First-principles data

tetragonal HgKRbO2 (I4mm), -1.2% [001] uniaxial strain / PET-OMAD-S+D3(BJ) (machine-learned potential) / mean atomic volume: 21.3 Å3/atom
hexagonal CdPbSSe (P63mc), -1.5% [0001] uniaxial strain / DFT (PBEsol) / calculated bandgap energy: 1.00 eV
rock-salt TiN, under biaxial strain of -4.5% in the (001) plane / PET-OMAD-S (machine-learned potential) / wavenumber of the lowest-lying optical phonon at the Brillouin zone centre (negative if imaginary): 462.6 1/cm
cubic Ag3Sb (Pm-3m), pressure: 15 GPa / DFT (PBEsol) / mean atomic volume: 16.7 Å3/atom [lab value: Ag3Sb (Pmm2) at ambient pressure: volume 18.93 Å³/atom (diffraction)]